Computed values

SCAN predicts that orthorhombic KCu2NbSe4 in Ama2 (at 2 GPa) (remark: doubtful) has a hole effective mass mh* harmonically averaged over directions of 0.981 m_0. r2SCAN gives orthorhombic cadmium metastannate (CdSnO3) in Pnma a volume per atom of 12.2 Å3/atom. PBEsol predicts that trigonal ScInAlN3 in P3m1 has a hole effective mass mh* harmonically averaged over directions of 0.816 m_0. PBEsol predicts that Ga in Cmce (-1% biaxial strain in the (100) plane) (remark: doubtful: the k-mesh, or the interpolation on it, may be too coarse) has a lattice parameter along the a axis of 4.588 Å, a volumetric mass density of 6.029 g/cm3, a mean nearest-neighbour (NN) spacing of 2.479 Å, a shortest bond length from Ga to its first coordination sphere of 2.479 Å, a largest Ga–ligand distance in the first coordination shell of 2.802 Å and a (100) out-of-plane strain of 0.884 %. When Ga (Cmce) is measured, a = 4.521, b = 7.662, c = 4.527 Å (293 K, on the paper's own axes). When unstrained Ga (Cmce) is measured, the density is 5.904 g/cm³ (near STP). RPBE predicts that orthorhombic Co3PdB2 in Fmm2 (+1.5% uniaxial strain along [001]) has a magnetization M of 0.54 μB per atom. vdW-DF-C09 predicts that monoclinic LaTi2SbO6 in Cm has a calculated band gap of 0.00 eV. PBEsol gives Sc5In2N7 in Immm (Immm order with 29% unlike pairs) a volume per atom of 11.6 Å3/atom. SCAN predicts that tetragonal ordered ZnS0.8Se0.2 in I-4m2 has a calculated direct band gap of 2.457 eV.